First-principles data

Within r2SCAN, TiCu3 [Pm-3m, no. 221] is found to have a magnetic moment of 0.40 μB per atom.

Within r2SCAN, Li2LaRhO4 [P2/m, no. 10] is found to have a mean atomic volume of 11.6 Å³/atom.

Within HSE06+BSE, Mg2H2O3 [P-3m1, no. 164] is found to have a binding energy of the lowest Q = 0 exciton of 0.615 eV, an E_X (lowest bright state) of 5.213 eV and a BSE refractive index at 589 nm of 1.709.

Within r2SCAN, YSc2In2N5 [Cm, no. 8] ((001) biaxial strain, ε = +3%) is found to have a static dielectric constant of 81.8.

InLuZn [P-62m, no. 189] was studied in r2SCAN, where its B_0 equals 78 GPa.

Ga2GeSb2Te7 [P-3m1, no. 164] was studied in rVV10, where its mean atomic volume equals 30.8 Å³/atom.

Within HSE06, Ca2Ag3 [P-3m1] is found to have a mean atomic volume of 27.2 Å³/atom.

MoSi [P4/nmm, no. 129] was studied in r2SCAN, where its basal-plane resistivity scaling figure of merit (ρ_0λ) equals 16.99 10⁻¹⁶ Ω m² and its product of resistivity and electron mean free path along the c direction equals 22.51 10⁻¹⁶ Ω m².

Within SCAN+rVV10, LaOsH6 [R-3m, no. 166] (lattice fixed to that of ThOsH6) is found to have an electronic DOS in a window of about ±0.2 eV centered on the Fermi energy of 0.206 states/eV per atom, a spin polarization near E_F of -88.48 % and a maximum local spin moment of 0.873 μ_B.

Within PBEsol, Nb2ZnGa5 [Cmmm, no. 65] is found to have a θ_D from the mean sound velocity of 465.2 K.

InGe2 [C2/m, no. 12] was studied in vdW-DF-cx, where its electronic DOS in a window of about ±0.2 eV centered on the Fermi energy equals 0.450 states/eV per atom and its average v_F equals 11.51 10⁵ m/s.

K2PtF4Cl2 [I4/mmm] was studied in r2SCAN, where its softest optical mode frequency at q = 0 (negative if unstable) equals -76.90 1/cm, its mean electronic dielectric constant ε_∞ equals 2.673, its long-wavelength index of refraction (isotropic average) equals 1.635 and its Δn (n_e − n_o) equals 0.199.

Within PBEsol, BeAg2TiSe4 [I-4, no. 82] (external pressure of 2 GPa) is found to have a softest optical mode frequency at q = 0 (negative if unstable) of 19.39 1/cm, a mean electronic dielectric constant ε_∞ of 10.64 and a long-wavelength index of refraction (isotropic average) of 3.263.

Ba2ScO3Cl [P4/nmm, no. 129] was studied in r2SCAN, where its hole effective mass m_h* harmonically averaged over directions equals 2.241 m0.

Within DD-r2SCANH, orthorhombic lanthanum yttrium oxide [Pnma, no. 62] ((001) biaxial strain, ε = -2.4%) is found to have a calculated band gap E_g of 7.25 eV.

Within MS-B86bl, YPdRhGe2 [I-4m2, no. 119] is found to have an electronic DOS in a window of about ±0.2 eV centered on the Fermi energy of 0.657 states/eV per atom.

Within AM05, chalcopyrite AgAlS2 [I-42d] is found to have a static dielectric constant of 8.2.

Within r2SCAN, BaSrCaFeO5 [Imm2, no. 44] (external pressure of 8 GPa) (remark: doubtful: the cell isn't fully relaxed) is found to have a magnetic moment of 0.44 μB per atom.

CaPtN [P42/mmc, no. 131] was studied in HSE06, where its ΔE_f equals -0.69 eV atom⁻¹.

2H-molybdenum ditelluride [P63/mmc, no. 194] (ε_[1-100] = -0.5%, uniaxial) was studied in r2SCAN0, where its calculated minimum direct band gap equals 2.200 eV. Experiment gives unstrained MoTe2 (P63/mmc) a smallest direct gap of 1.03 eV (room-temperature photoluminescence).

Within SCAN+rVV10, BaPtTe [I41md, no. 109] is found to have a ΔE_f of -1.31 eV atom⁻¹.

CsCa2TaO5 [Immm, no. 71] was studied in vdW-DF3-opt2, where its mean atomic volume equals 15.0 Å³/atom.

Within MACE-MPA-0 (machine-learned potential), Sc4Au3Cd [R-3m, no. 166] (external pressure of 3 GPa) is found to have a softest optical mode frequency at q = 0 (negative if unstable) of 29.92 1/cm.

Ti3W2V [P4/mmm, no. 123] was studied in PBEsol (remark: not the ground state; doubtful), where its mean atomic volume equals 15.2 Å³/atom.

BaSr2MgSi2O8 [P-3m1, no. 164] was studied in PBEsol, where its ΔE_f equals -3.08 eV atom⁻¹.

Within PBEsol, NbMo2Pt [Ama2, no. 40] is found to have an electronic DOS in a window of about ±0.2 eV centered on the Fermi energy of 1.194 states/eV per atom, a Voigt–Reuss–Hill shear modulus of 97.01 GPa, a Young's modulus E in the Hill approximation of 259.0 GPa, a Poisson's ratio from the Hill-averaged bulk and shear moduli of 0.335, a longitudinal wave velocity of the polycrystalline aggregate of 5.566 km/s and a transverse acoustic velocity v_T in polycrystalline form of 2.772 km/s.

Within r2SCAN, ZrNb2Si6 [C222, no. 21] is found to have a calculated band gap E_g of 0.00 eV.

Within vdW-DF-cx, Pd3AgCu2 [P-3m1, no. 164] (+1.2% shear, axes [11-20] and [0001]) is found to have a calculated band gap E_g of 0.00 eV.

CoPt2Ni2 [I4mm] was studied in r2SCAN, where its electronic DOS in a window of about ±0.2 eV centered on the Fermi energy equals 1.024 states/eV per atom, its spin polarization near E_F equals -67.12 % and its maximum local spin moment equals 2.151 μ_B.

MgZnTe2 [P-4m2, no. 115] (uniaxial strain ∥ [001]: +2.4%, transverse dimensions constant) was studied in PBEsol+D3(BJ), where its strain energy per atom equals 3.268 meV per atom and its uniaxial stress (+ tensile, − compressive) equals 1.505 GPa.

Within r2SCAN, MgLi2SiSe4 [I-42m, no. 121] is found to have a conduction-band effective mass of 0.27 m0.

Ru5NiAl6 [P4/mmm, no. 123] was studied in r2SCAN, where its electronic DOS in a window of about ±0.4 eV centered on the Fermi energy equals 0.631 states/eV per atom.